[r2SCAN] YGe64 (P-43m), interstitial H: interstitial hydrogen binding energy = -0.12 eV, V(host + one H atom) − V(host) = 3.2 Å3, ΔM_tot of the cell on adding one H atom = 0.00 Bohr magnetons
[r2SCAN] Ca3Au4In7(112) surface (C2/m): adsorption energy of intact NH3 (r²SCAN) = -0.96 eV
[HSE06] MgHg8Cd7O16 (C2/m): volume = 16.2 Å³ per atom
[r2SCAN] HgSb2(01-12) surface (P-3m1) (remark: perhaps lowered by a distortion): surface energy σ = 0.25 J/m2
[RPBE] AuGa2 (Fm-3m), (100) surface (remark: relaxed again to a volume 9% larger than its try's): energy of hydrogen adsorption with the revised Perdew–Burke–Ernzerhof (RPBE) functional = 0.33 eV
[r2SCAN+U] CaCuO2 (P4/mmm): volume = 11.7 Å³ per atom
[band alignment (HSE06, as a correction to r2SCAN+rVV10)] Zn2TeI3(10-2) surface (P2_1/c), against: TiO2: CBO with respect to rutile TiO2 (HSE06, lowest-energy surface) = 0.89 eV, hole barrier Φ_h from rutile TiO2 at the HSE06 level = -1.46 eV, HSE06 barrier height min(Φ_e, Φ_h) from TiO2 (rutile) = -1.46 eV
[HSE06+D3] Sr3Bi2Se6 (R-3m): calculated electronic band gap = 1.15 eV
[r2SCAN] IrZnIn(102) surface (Pnma): surface energy σ = 1.24 J/m2
[r2SCAN] CoNiSb2(20-21) surface (P-3m1): surface energy σ = 0.97 J/m2
[r2SCAN] Mg3Ag4Sn (P4/mmm): volume = 18.6 Å³ per atom
[r2SCAN] Ni5InAl2(101) surface (I4/mmm), spin-paired calculation: surface energy σ = 1.92 J/m2
[band alignment in G0W0 (on r2SCAN's bands)] Y3ScO6 (R-3), (21-34) surface: ionisation energy of the most stable surface (G₀W₀) = 6.87 eV, G0W0 electron affinity of the most stable surface = 0.02 eV
[r2SCAN+rVV10] spinel cadmium aluminum selenide(110) surface (remark: may be polar): surface energy σ = 0.62 J/m2
[r2SCAN] tetragonal TlInTe2 (I4/mcm): volume = 34.1 Å³ per atom [measured: volume 32.28 Å³/atom (diffraction)]
[r2SCAN] NaGeTaO5 (C2/c): volume = 12.8 Å³ per atom [measured: volume 12.88 Å³/atom (295 K, diffraction)]
[r2SCAN+D4] Si2Te (P-1): mass density = 3.96 g/cc, decomposition energy (negative if stable) = 264 meV atom⁻¹
[r2SCAN] Ca2Ni7AlP3 (I-4m2): volume = 13.7 Å³ per atom
[r2SCAN+D4] VS2I2 (P-1), (001) surface: surface energy σ = 0.09 J/m2
[r2SCAN] Zr2Nb2C3 (R-3m): modulus of rigidity (G) = 142 GPa, tensile modulus = 352 GPa
[HSE06] LaSiO3F (P-62c): total magnetic moment per atom = 0.00 Bohr magnetons per atom
[r2SCAN] SmGeO (R-3m): mass density = 7.09 g/cc, decomposition energy (negative if stable) = -5 meV atom⁻¹
[r2SCAN+rVV10] BaGa2As2 (P2/m): total magnetic moment per atom = 0.00 Bohr magnetons per atom
[r2SCAN+rVV10] In32P31S (P-43m): modulus of rigidity (G) = 29 GPa, tensile modulus = 75 GPa
[r2SCAN] Ni2ScSbO6 (R3): modulus of rigidity (G) = 90 GPa, tensile modulus = 234 GPa
[r2SCAN] Y5Pb3 (P6_3/mcm) (remark: the magnetic order is undecided): max. atomic moment = 0.05 Bohr magnetons, μ_0M = 0.02 T, absolute DOS spin polarization at E_F = 2 %, FM stabilisation energy against the most favourable competing order = 0.0 meV per magnetic atom
[r2SCAN+rVV10, with faces that a learned potential relaxed and DFT didn't] AsSe2 (C2): formation energy of a 5 nm nanoparticle from MLIP-relaxed slabs (no DFT relaxation) = -0.014 eV atom⁻¹
[r2SCAN] CaGaP (Pnma), neutral V_{Ga}, gallium chemical potential at its upper limit: energy of formation = 0.71 eV
[r2SCAN] ScZrN2(110) surface (P4/mmm): adsorption energy of intact H2O (r²SCAN) = -0.64 eV
[an estimate of Ce³⁺'s light (r2SCAN+U ΔSCF and a learned potential's force constants)] K3GdI6 (P21/c): estimated ΔE_Stokes(Ce³⁺) = 0.09 eV, estimated PL linewidth of each Ce(III) doublet component at T = 300 K = 116 meV
[r2SCAN] Ba2S3 (I4_1md): incompressibility = 37 GPa
[r2SCAN] Ba15ZnZr10O35 (I-4), spin-paired calculation: calculated electronic band gap = 2.27 eV